Simulation summary

crystal, symmetry, system, method, remark, calculated band gap [eV], measured
BaYFe2O5, "P4/mmm, tetragonal", -, HSE12s, not the ground state, 0.0, -
RuI3, P63/mcm, +3% shear strain between [0001] and [1-100], HSE06+D3(BJ), -, 0.0, -
MgBePbGeAs4, "C2, monoclinic", -, PBEsol, doubtful: the gap is so narrow that the bands may be crossed or inverted, 0.0, -
Cu2CdSnTe4, Ama2, -, HSE06, -, 0.5, -
AuAsS, "Pca21, orthorhombic", "+3% biaxial strain in the (001) plane, other dimensions held", HSE06+D3, -, 1.0, -
SnBi4S7, "Cm, monoclinic", -1.5% uniaxial strain along [100], HSE06, -, 1.0, -
C6H3I3, "P212121, orthorhombic", at 1.5 GPa, HSE06+D3, -, 3.9, -
Sb2S7, "P-1, triclinic", "-3% biaxial strain in the (001) plane, other dimensions held", HSE06+D3(BJ), -, 1.9, -
indium bismuthide (InBi), "P2/m, monoclinic", P2/m order with 42% unlike pairs, MS0, -, 0.0, -
C18H10Cl2O2S2, "P-1, triclinic", -1.5% uniaxial strain along [100], r2SCAN+D3(BJ), doubtful: the cell isn't fully relaxed, 1.4, "unstrained C18H10Cl2O2S2 (P-1): optical gap = 2.08 eV (295 K, optical spectroscopy)"
CCdTS (Cu2CdSnS4), "C2, monoclinic", -, HSE06, -, 1.1, Cu2CdSnS4 (I-42m): band gap = 1.45 eV
AuCo2InSn4, "P-3m1, trigonal", -, PBEsol+DMFT, -, 0.0, -
carbon dioxide (CO2), "P42/mnm, tetragonal", -, rVV10, -, 6.2, -
BaLa2O2, "I4/mmm, tetragonal", -, rSCAN, -, 0.0, -
PbNb2S6, "P-31m, trigonal", on the lattice of PbRu2S6, HSE06, -, 0.0, -
BaCdAsF, P4/nmm, +1.5% uniaxial strain along [001], DD-RSH-CAM, -, 2.0, -
Hf2Zr2S5Se3, "Pm, monoclinic", +4.5% shear strain between [100] and [010], HSE06+D3(BJ), -, 1.1, -
C2H5F6N2Bi, "P21/c, monoclinic", on the lattice of C2H5F6N2Sb, PBE0, -, 5.2, -
Zr6CN4O, "C2, monoclinic", +1.5% biaxial strain in the (001) plane, HSE06, -, 0.0, -
AIS (AgInS2), "Amm2, orthorhombic", -, WC, -, 0.0, "AgInS2 (chalcopyrite, I-42d): band gap = 1.9 eV (direct, at unspecified low temperature, electroreflectance)"
Ti2Al2C3, "C2/m, monoclinic", -, PBEsol, -, 0.0, -
PbZn2O3, "Immm, orthorhombic", -, DSH, -, 3.1, -
GaTaO4, C2/m, -, r2SCAN, -, 4.7, "GaTaO4 (P2/c): band gap = 4.61 eV (powder, diffuse reflectance)"
Ba6Sr5CaMg4, "C2/m, monoclinic", -, BEEF-vdW, -, 0.0, -